Computed values

In experiments on unstrained Ca3GeO (Pm-3m), the volume is 21.14 Å³/atom (diffraction). When Ca3GeO in Imma (+2.25% biaxial strain in the (001) plane) is calculated with DFT-r2SCAN, the V/N is 22 Å³/atom.
We ran OFR2 on TiPtCu2 in P4/mmm and found that its V/N is 13 Å³/atom.
We ran DFT-PBEsol on RbPtO6Br in P312 and found that its V/N is 16 Å³/atom.
We ran DFT-PBEsol on Ni2GaAl in Fm-3m and found that its V/N is 12 Å³/atom.
When Ta2Si3C4Ge in I-4m2 ((110) plane strained biaxially by -3%) is calculated with DFT-r2SCAN, the V/N is 13 Å³/atom.
When Sc2FeCuCo4C2 in I4/mmm (at 8 GPa) is calculated with AM05, the V/N is 11 Å³/atom.
When Zr3Te4 in R-3m is calculated with r2SCAN+rVV10, the V/N is 28 Å³/atom.
When TiNiPt3 in Cm is calculated with r2SCAN+rVV10, the V/N is 14 Å³/atom.
We ran DFT-PBEsol on Ga2Al4InP7 in Cm and found that its V/N is 21 Å³/atom.
In the lab, TiCo3 (Pm-3m) shows a volume of 11.38 Å³/atom (diffraction). We ran PET-OMat-S (machine-learned potential) on L12 TiCo3 and found that its V/N is 11 Å³/atom.
We ran MACE-MPA-0 (machine-learned potential) on CsBiS2 in R-3m and found that its V/N is 32 Å³/atom.
We ran rVV10 on BrF5 in Cmc21 (at 1.5 GPa) and found that its V/N is 14 Å³/atom.
When LiZrRhPb in F-43m is calculated with BLYP, the V/N is 19 Å³/atom.
We ran DFT-r2SCAN on Sc5GaN6 in Cm and found that its V/N is 14 Å³/atom.
When KLiRbIrH6 in F-43m is calculated with DFT (LDA), the V/N is 13 Å³/atom.
We ran DFT-r2SCAN on Ca2AuGa3 in Cm and found that its V/N is 21 Å³/atom.
When InBr2Cl in C2 is calculated with SevenNet-l3i5+D3(BJ) (machine-learned potential), the V/N is 30 Å³/atom.
We ran DFT-r2SCAN on Ta2WTi2 in I4mm and found that its V/N is 17 Å³/atom.
We ran DFT-r2SCAN on OsTeSe in Pmn21 and found that its V/N is 21 Å³/atom.
We ran MS2 on Ga2Al2PSbAs2 in Fmm2 and found that its V/N is 24 Å³/atom.
We ran PET-OMat-S (machine-learned potential) on VMoPtNi in Pmmm and found that its V/N is 14 Å³/atom.
Measurements on Ag2Se (P212121) find a volume of 19.86 Å³/atom (290 K, diffraction). When Ag2Se in Cmcm is calculated with PET-OMAD-S (machine-learned potential), the V/N is 18 Å³/atom.
When RbLiSnCl6 in P312 is calculated with OFR2, the V/N is 29 Å³/atom.
When HfO2 (P21/c) at ambient pressure is measured, the volume is 11.53 Å³/atom (diffraction). We ran r2SCAN0 on anatase HfO2 (at 12 GPa) and found that its V/N is 13 Å³/atom.
We ran DFT-PBEsol on NaLa2TaS2O4 in P1 and found that its V/N is 18 Å³/atom.
When unstrained LaAlO3 (R-3c) is measured, the volume is 10.85 Å³/atom (diffraction). We ran DFT-r2SCAN on rhombohedral LaAlO3 in R-3c (+1.2% uniaxial strain along [1-100]) and found that its V/N is 11 Å³/atom.
We ran DFT-PBEsol on AgCuFe2O4 in P-6m2 and found that its V/N is 10 Å³/atom.
When Ca3AgMg2 in P4/mmm is calculated with DFT-r2SCAN, the V/N is 29 Å³/atom.
When Ti2CSb in R-3m is calculated with DFT-PBEsol, the V/N is 15 Å³/atom.
We ran rVV10 on In3GaSe2S2 in R3m (at 3 GPa) and found that its V/N is 26 Å³/atom.
We ran rVV10 on InGeS3 in P-31m and found that its V/N is 23 Å³/atom.
When HfTaNbC3 in P3m1 ((11-20) plane strained biaxially by -1.2%) is calculated with DFT-r2SCAN, the V/N is 11 Å³/atom.